First-principles data

Ge4S2SeTe (Pm) by HSE06@PBE → computed bandgap energy 1.02 eV
CoNi2Pt (R3m) by GGA-PBE → computed bandgap energy 0.00 eV
AsClMg2 (R3m) by HSE → computed bandgap energy 0.65 eV
SSeSn (P-3m1), +1.5% equibiaxial strain in (0001), other strain components zero by HSE06@PBE → computed bandgap energy 1.41 eV; vs measured: SSeSn (alloy, P-3m1): band gap = 1.59 eV (nanostructure, diffuse reflectance)
Sn3Ge4Si5 (P3m1), -1.5% biaxial strain in the (0001) plane, other dimensions held by HSE → computed bandgap energy 0.00 eV
WSSe (P-3m1) by DFT-LDA → computed bandgap energy 0.64 eV; vs measured: WSSe (P3m1): optical gap = 1.9 eV (film, 1 layer, 0 K, photoluminescence)
β-quartz silicon(IV) oxide, -2.4% isotropic strain within the (0001) plane by DFT-LDA → computed bandgap energy 5.52 eV; vs measured: unstrained SiO2 (amorphous, fused silica): band gap = 9.0 eV (298 K)
CsRb (P4/mmm), +3% isotropic strain within the (100) plane by DFT-LDA → computed bandgap energy 0.00 eV
AlAs4Ga3 (P-4m2) by DFT-LDA → computed bandgap energy 0.77 eV; vs measured: Ga0.75Al0.25As (alloy, F-43m): band gap = 1.81 eV (film, 300 K, direct, reflectivity)
Hf2ZrSnO8 (Cmmm) by GGA-PBE → computed bandgap energy 2.70 eV
As2Ga3P (P3m1), +1.5% isotropic strain within the (0001) plane by GW (G0W0 from PBEsol) → computed bandgap energy 0.92 eV
GaAlN2 (P3m1) by HSE → computed bandgap energy 4.11 eV